TM run on Ga₄Se₃S in #8, Cm chemical order, 44% hetero-pairs (remark: doubtful: it includes the strain energy of another functional's geometry) finished: energy relative to the Cm order with 39% unlike pairs = -1.418 meV/atom
rev-vdW-DF2 run on 3R-tantalum(IV) sulfide in #160, +1% axial strain in the [11̄00] direction finished: density of states within about 0.2 eV of the Fermi level = 0.787 states/eV per atom, mean Fermi velocity = 2.583 10⁵ m/s, energy relative to the unstrained cell = 1.014 meV/atom, uniaxial stress, positive in tension = 1.726 GPa
PBEsol run on Ru₂BiO₆ in #162, +1% equibiaxial strain in (0001) finished: energy relative to the unstrained cell = 1.539 meV/atom, mean in-plane stress, positive in tension = 2.086 GPa
HSE06+D3 run on α-tetrafluoromethane, P = 1.5 GPa finished: lattice constant a = 8.219 Å, lattice constant b = 4.092 Å, lattice constant c = 7.954 Å, density = 2.496 g/cm³, mean distance to the nearest neighbour = 1.324 Å, shortest distance from F to its first shell of neighbours = 1.324 Å [experiment: CF4 (C2/c): a = 8.435, b = 4.32, c = 8.48 Å (diffraction, on the paper's own axes)]